DFT results

When Ca2SbI (R-3m, no. 166) is calculated with r2SCAN+rVV10 (remark: without LO-TO splitting), the top zone-centre optical mode is 210 cm-1.
When Al10SiO17 (P63mc) is calculated with hybrid DFT (HSE06) (remark: without LO-TO splitting), the top zone-centre optical mode is 1269 cm-1.
In the lab, Na2O2 (P-62m) shows a highest zone-centre phonon of 793 cm⁻¹ (powder, Raman spectroscopy). When Na2O2 (Pa-3) is calculated with r2SCAN+rVV10 (remark: without LO-TO splitting), the top zone-centre optical mode is 892 cm-1.
We ran r2SCAN+rVV10 on PdPtSn2Se2 (P21) (remark: without LO-TO splitting) and found that its top zone-centre optical mode is 217 cm-1.
When Ge2TeI2 (R-3m, no. 166) is calculated with r2SCAN+rVV10 (remark: without LO-TO splitting), the top zone-centre optical mode is 178 cm-1.
We ran r2SCAN+rVV10 on BaLiP (P6_3/mmc, no. 194) (remark: without LO-TO splitting) and found that its top zone-centre optical mode is 356 cm-1.
We ran DFT (r2SCAN) on zuktamrurite (FeP2) (remark: without LO-TO splitting) and found that its top zone-centre optical mode is 497 cm-1.
When BeAl2O4 (R32) is calculated with DFT (r2SCAN) (remark: without LO-TO splitting), the top zone-centre optical mode is 1064 cm-1.
When BaP2O5F2 (C2, no. 5) is calculated with DFT (r2SCAN) (remark: without LO-TO splitting), the top zone-centre optical mode is 1267 cm-1.
When CsBr2F (P4/mmm) is calculated with DFT (r2SCAN) (remark: without LO-TO splitting), the top zone-centre optical mode is 276 cm-1.
Experiment gives BiPO4 (P21/c) a highest zone-centre phonon of 1076 cm⁻¹ (FTIR of powder). When low-temperature monoclinic BiPO4 is calculated with DFT (r2SCAN) (remark: without LO-TO splitting), the top zone-centre optical mode is 1068 cm-1.
In experiments on SiP2O7 (cubic, Pa-3), the highest zone-centre phonon is 1234 cm⁻¹ (polycrystal, Ag mode, Raman spectroscopy). When SiP2O7 (P63/m) is calculated with DFT (r2SCAN) (remark: without LO-TO splitting), the top zone-centre optical mode is 1290 cm-1.
When ScCa2AsO6 (C2/m, no. 12) is calculated with DFT (r2SCAN) (remark: without LO-TO splitting), the top zone-centre optical mode is 805 cm-1.
When ZrHfSr2O6 (P2_1/c, no. 14) is calculated with hybrid DFT (HSE06) (remark: without LO-TO splitting), the top zone-centre optical mode is 808 cm-1.
We ran DFT (r2SCAN) on AlAcSrO4 (I4mm, no. 107) (remark: without LO-TO splitting) and found that its top zone-centre optical mode is 614 cm-1.
When Li2Pb2Te3 (R-3m) is calculated with r2SCAN+rVV10 (remark: without LO-TO splitting), the top zone-centre optical mode is 292 cm-1.